Calculated properties

- Nb15MoO41 (C2): DFT-r2SCAN volume 14 Å³/atom
- Sr$_{2}$CuNpO$_{6}$ (strontium copper neptunium oxide) (C2/m): r²SCAN shifted to the HSE06 gap direct absorption onset at α = 1 μm⁻¹ 3.55 eV, calculated optical absorption onset relative to E$_{g}$ 0.54 eV, direct absorption onset at α = 10 μm⁻¹ 3.84 eV, optical absorption coefficient for vertical transitions at a wavelength of 589 nm 0.00 per μm, ideal solar cell efficiency η (thickness L = 0.5 μm, direct absorption) 1.4 %
- InTiF$_{6}$ (indium titanium fluoride) (P-1): r²SCAN+U magnetic moment per atom 0.1 μB per atom
- C15b AuBe$_{5}$: DFT-r2SCAN (remark: metallic, and in good metals electrons carry most of the heat) B/G 1.11, longitudinal speed of sound 6.71 km s⁻¹, sound velocity v$_{T}$ (shear mode) 4.30 km s⁻¹, Debye velocity 4.72 km s⁻¹, Debye temp. 665 K, κ$_{ph}$,min 1.9 W m-1 K-1
- SrCa$_{2}$PbS$_{4}$ (strontium calcium lead sulfide) (Imma): r²SCAN+rVV10 6s orbital population per Pb atom (occupied states) 2.0, centroid of the occupied Pb 6s PDOS (E$_{VBM}$ = 0) -6.52 eV, 6p orbital population per Pb atom (occupied states) 1.6, 3p orbital population per S atom (occupied states) 5.3, centroid of the occupied S 3p PDOS (E$_{VBM}$ = 0) -1.81 eV
- CaNiP2O7 (#2): r²SCAN+U logarithmic derivative of the magnetic moment with respect to volume -0.02, bulk modulus B 81.3 GPa
- beta-Ga$_{2}$Se$_{3}$: r²SCAN shifted to the HSE06 gap RI (long-wavelength limit) 2.62, ε$_{∞}$ 6.86, RI at 589 nm 2.90, long-wavelength birefringence 0.021, Δn(589 nm) 0.152, direct absorption onset at α = 1 μm⁻¹ 2.26 eV; vs experimental value: Ga2Se3 (F-43m): refractive index 2.7 (Wemple-DiDomenico fit to the index from reflectance below the gap); Ga2Se3 (phase not stated): electronic permittivity 8.9
- Ba$_{2}$Nb$_{5}$O$_{9}$ (barium niobium oxide) (P4/mmm): DFT-r2SCAN interband contribution to ε$_{2}$ at 0.5 eV 1.9, interband contribution to ε$_{2}$ at 0.75 eV 9.2, interband contribution to ε$_{2}$ at 1 eV 13, interband contribution to ε$_{2}$ at 1.25 eV 11, interband contribution to ε$_{2}$ at 1.5 eV 12, interband contribution to ε$_{2}$ at 2 eV 8.1
- SrInSnBi intermetallic (Pmmm): r²SCAN+rVV10 elastic tensor component C$_{44}$ 23.5 GPa, elastic tensor component C$_{55}$ 26.9 GPa, elastic tensor component C$_{66}$ 22.4 GPa
- Ca$_{2}$Pt$_{4}$ZnSb$_{3}$ (calcium platinum zinc antimonide) (P-4m2): DFT-r2SCAN average Bader charge of Ca 1.47 e, average Bader charge of Pt -1.12 e, average Bader charge of Zn 0.44 e, average Bader charge of Sb 0.36 e
- Ho2Zn17 (R-3m): DFT-r2SCAN 5d orbital population per Ho atom (occupied states) 3.2, E$_{F}$-referenced center of mass of the occupied Ho 5d partial DOS -2.20 eV, 3d orbital population per Zn atom (occupied states) 10, E$_{F}$-referenced center of mass of the occupied Zn 3d partial DOS -7.81 eV
- Ti$_{2}$IBr$_{2}$Cl (Pmn2$_{1}$): DFT-HSE06 calculated smallest direct gap 2.74 eV, bandgap calculated with spin–orbit coupling (SOC) 2.54 eV
- MgNi$_{4}$P$_{2}$ (magnesium nickel phosphide) (R-3m): DFT-r2SCAN volume 13 Å³/atom
- La$_{3}$CuGa$_{3}$ intermetallic (C2/m): DFT-r2SCAN lanthanum 5d density of states at the Fermi energy per eV per lanthanum atom 0.61, lanthanum 4f density of states at the Fermi energy per eV per lanthanum atom 0.074, copper 3d density of states at the Fermi energy per eV per copper atom 0.099, gallium 4s density of states at the Fermi energy per eV per gallium atom 0.013, gallium 4p density of states at the Fermi energy per eV per gallium atom 0.46
- FrTcF$_{6}$ (francium technetium fluoride) (R-3m): DFT-r2SCAN Tc spin moment magnitude (with SOC) 1.09 μ_B, net spin magnetisation including spin-orbit coupling 1.99 μB per formula unit
- CuZn3Ga (Cmcm): DFT-r2SCAN ħω_p 7.09 eV, v$_{F}$,rms 11.6 ×10⁵ m/s, ρλ 12.1 ×10⁻¹⁶ Ω m², minimum plasma frequency 5.82 eV, largest principal plasma frequency 7.66 eV, resistivity–mean free path product along the best axis 10.5 ×10⁻¹⁶ Ω m²